formula & symmetry & system & experiment & method & remark & result \\
\hline
rhombohedral aluminum(III) oxide & R3m & +1.5% [11-20] uniaxial strain & unstrained Al2O3 (α, R-3c): density 3.97 g/cm³ (theoretical density) & DFT (PBE) & - & lattice parameter along the a axis 3.028 angstrom; c-axis length 17.47 angstrom; ρ_calc 3.621 g cm⁻³; average nearest-neighbor distance ⟨d_NN⟩ 1.877 angstrom; distance from oxygen to the closest atom in its first coordination shell 1.757 angstrom; longest O–neighbour distance in the first coordination sphere 2.025 angstrom \\
monoclinic Ni₂Cu₅ & C2/m & (001) biaxial strain, ε = +3.6% & - & EAM (force field) & - & strain energy E_s 14.30 meV per atom; mean in-plane stress σ_∥ (positive = tensile) 4.698 GPa \\
orthorhombic chromous orthosilicate & Fddd & +1.5% [001] uniaxial strain & unstrained Cr2SiO4 (Fddd): volume 10.89 Å³/atom (diffraction) & SevenNet-l3i5 (machine-learned potential) & - & atomic volume 11.7 A^3/atom \\
L12 Pt₃Ga & - & - & - & DFT (PBE) & - & single-crystal elastic constant C44 94.74 GPa; Poisson's ratio (Voigt–Reuss–Hill average) 0.336; longitudinal sound velocity v_l (polycrystalline) 4.260 km/s; transverse sound velocity v_t of the polycrystalline aggregate 2.118 km/s; Debye temperature derived from elastic moduli 284.9 K \\
orthorhombic WMoO₆ & Pmm2 & +2.25% shear deformation between [010] and [100] & - & HSE06@PBE & - & computed electronic band gap 1.83 eV \\
fergusonite yttrium orthotantalate & C2/c & - & YTaO4 (P2/c): volume 12.21 Å³/atom (diffraction) & r2SCAN meta-GGA & - & atomic volume 12.3 A^3/atom \\
monoclinic SnSi₃ & P2₁/m & at the lattice parameters of GeSi₃ & - & DFT-LDA & doubtful & near-Fermi-level density of states (DOS, window half-width ≈ 0.4 eV) 0.130 states/eV per atom \\
MgZr2O5 & Cmcm & - & - & LAK & - & computed electronic band gap 4.97 eV \\
tetragonal Ti₂PdZn & P4/mmm & - & - & rVV10 & - & formation enthalpy -0.32 eV atom⁻¹ \\
tetragonal FeCoPd & I4mm & - & - & DFT (PBEsol) & - & direction-averaged ρλ 8.692 10⁻¹⁶ Ω m²; basal-plane resistivity scaling figure of merit (ρ_0λ) 7.002 10⁻¹⁶ Ω m²; c-axis resistivity scaling figure of merit (ρ_0λ) 16.81 10⁻¹⁶ Ω m² \\
triclinic LiBiV₄O₁₂ & P-1 & - & - & DFT (PBEsol) & - & atomic volume 11.8 A^3/atom \\
monoclinic Zn₃Bi₂S₂Cl₈ & C2/m & - & - & HSE06@PBE & - & computed direct gap E_g,dir 3.815 eV \\
Li3BiTe3 & R3c & - & - & DFT (PBEsol) & - & hole effective mass m_h* harmonically averaged over directions 0.569 mₑ; G_VRH 9.83 GPa; polycrystalline Young's modulus (Hill) 25.19 GPa; single-crystal elastic constant C11 35.69 GPa; single-crystal elastic constant C12 15.56 GPa \\
alpha-Si3N4 & P31c & +1% biaxial strain in the (11-20) plane, other dimensions held & Si3N4 (amorphous): electron mass 0.5 m_e (film, approximate value) & GFN1-xTB (tight binding) & - & effective mass of electrons 0.91 mₑ \\
CsCl-type ruthenium monosilicide & Pm-3m & P = 3 GPa & RuSi (P213) at ambient pressure: band gap 0.26 eV (electrical transport) & r2SCAN meta-GGA & - & computed electronic band gap 0.00 eV \\
rhombohedral MoCoSi₄ & R-3m & - & - & PET-OMat-S (machine-learned potential) & - & single-crystal elastic constant C44 116.2 GPa \\
tetragonal copper monoxide & P4₂/mmc & - & - & DFT-LDA & - & near-Fermi-level density of states (DOS, window half-width ≈ 0.2 eV) 0.559 states/eV per atom; average v_F 2.982 10⁵ m/s \\
cubic Be₄TeS₇ & F-43m & - & - & MACE-MPA-0 (machine-learned potential) & without LO-TO splitting & ω_max(Γ) 619 cm^-1 \\
Sn9Si7 & Cmm2 & +1.6% biaxial strain in the (001) plane, other dimensions held & - & DFT (PBEsol) & - & near-Fermi-level density of states (DOS, window half-width ≈ 0.4 eV) 0.088 states/eV per atom; strain energy E_s 5.207 meV per atom; mean in-plane stress σ_∥ (positive = tensile) 1.983 GPa \\
orthorhombic CsSnBr₂I & Amm2 & -1% [001] uniaxial strain & - & PBE+D3(BJ) & - & atomic volume 42.4 A^3/atom \\
trigonal WMoSeTe₃ & P3m1 & (0001) biaxial strain, ε = -1.2% & - & rev-vdW-DF2 & - & atomic volume 23.8 A^3/atom \\
monoclinic SnGeSi₂O₈ & P2/m & +1.5% biaxial strain parallel to (001), zero out-of-plane strain & - & DFT (PBEsol) & - & effective mass of electrons 0.27 mₑ \\
rhombohedral Zn₂SeTe & R3m & (0001) biaxial strain, ε = -1% & - & Stillinger-Weber (force field) & - & atomic volume 25.3 A^3/atom \\
WMoSe₄ & - & sheet, uniaxial strain of +2.4% in the sheet plane, transverse to the shortest primitive vector & - & PET-OMat-S (machine-learned potential) & - & strain energy E_s 5.355 meV per atom; σ_2D (uniaxial, tensile positive) 2.212 N/m \\
cubic cadmium(II) telluride & - & - & shear modulus 14 GPa (polycrystal, 298 K), Young's modulus 36.5 GPa (polycrystal, 298 K, hot-pressed Irtran), C11 53.5 GPa (300 K), C12 37 GPa (zincblende), C44 19.6 GPa (zinc blende) & DFT (PBEsol) & - & G_VRH 14.58 GPa; polycrystalline Young's modulus (Hill) 39.21 GPa; single-crystal elastic constant C11 53.75 GPa; single-crystal elastic constant C12 36.13 GPa; single-crystal elastic constant C44 20.44 GPa \\
Ga2SeS & - & sheet, -1% biaxial strain in its plane & - & DFT (PBEsol) & - & lowest optical phonon frequency at Γ (imaginary shown as negative) 60.31 cm^-1 \\
Nb3HfO8 & Imm2 & - & - & DFT (PBEsol) & doubtful: the cell isn't fully relaxed & computed electronic band gap 0.00 eV \\
monoclinic Cd₄AlVO₈ & P2/m & - & - & HSE06 hybrid DFT & - & computed direct gap E_g,dir 1.469 eV \\
orthorhombic MnCoNi₂B₂ & Fmm2 & - & - & r2SCAN meta-GGA & - & magnetization M 0.76 Bohr magnetons per atom \\
trigonal Ga₂AlP₂As & P3m1 & P = 2 GPa & - & SCAN & - & atomic volume 20.8 A^3/atom \\
NbWMo & I4mm & - & - & DFT (PBEsol) & - & ρ_calc 12.81 g cm⁻³; average nearest-neighbor distance ⟨d_NN⟩ 2.735 angstrom; lattice parameter along the a axis 3.175 angstrom; c-axis length 9.585 angstrom; average Nb-site bond length (14 nearest neighbors) 2.945 angstrom \\
trigonal GeSi₅ & P3m1 & - & - & DFT (PBE) & - & formation enthalpy 0.01 eV atom⁻¹ \\